Computed values

Crystal	Symmetry	Case	Method	Result	measured
ordered Mg$_{0.25}$Zn$_{0.75}$O	P3m1	-3% (0001) biaxial strain	DFT (PBE)	lattice constant a 3.194 Å; lattice parameter c 21.62 Å; D$_{calc}$ 4.947 g/cm3; ⟨d$_{NN}$⟩ 1.976 Å; minimum first-shell coordination distance d$_{min}$ of O 1.956 Å; maximum distance from O to its first-shell neighbors 1.993 Å	-
CdMg$_{5}$O$_{6}$	C2/m	+0.75% (001) biaxial strain	DFT (PBEsol)	lattice constant a 15.99 Å; unit cell dimension b 3.061 Å; lattice parameter c 5.273 Å; D$_{calc}$ 4.508 g/cm3; ⟨d$_{NN}$⟩ 2.119 Å; minimum first-shell coordination distance d$_{min}$ of Cd 2.266 Å	-
indium gallium zinc oxide (InGaZnO$_{4}$)	R3m	-1.6% (0001) biaxial strain	DFT (PBE)	lattice constant a 3.302 Å; lattice parameter c 26.50 Å; D$_{calc}$ 6.249 g/cm3; ⟨d$_{NN}$⟩ 2.001 Å; minimum first-shell coordination distance d$_{min}$ of Zn 1.991 Å; maximum distance from Zn to its first-shell neighbors 2.005 Å	InGaZnO4 (R-3m): density 6.1 g/cm³ (single crystal, epitaxial film, X-ray reflectivity)
indium oxide fluoride (InOF)	Fddd	-	DFT (PBE)	lattice constant a 7.141 Å; unit cell dimension b 8.475 Å; lattice parameter c 10.32 Å; D$_{calc}$ 6.372 g/cm3; ⟨d$_{NN}$⟩ 2.162 Å; minimum first-shell coordination distance d$_{min}$ of F 2.155 Å	a = 7.039, b = 8.356, c = 10.186 Å (diffraction, on the paper's own axes), density 6.6 g/cm³